tetragonal In5LiS4Se4 in P-42m, +2% axial strain along [110] at fixed cross-section; evGW0@r2SCAN; calculated smallest direct gap 2.317 eV
orthorhombic ScB2N3 in Amm2; SCAN; calculated smallest direct gap 1.084 eV
monoclinic GaBi2S4I in C2/m; HSE06; calculated smallest direct gap 2.165 eV
tetragonal PbSr2O4 in I4/mmm; DD-RSH-CAM; calculated smallest direct gap 4.297 eV; vs lab value: PbSr2O4 (orthorhombic Pbam): band gap = 1.75 eV (powder, 300 K, UV-Vis diffuse reflectance)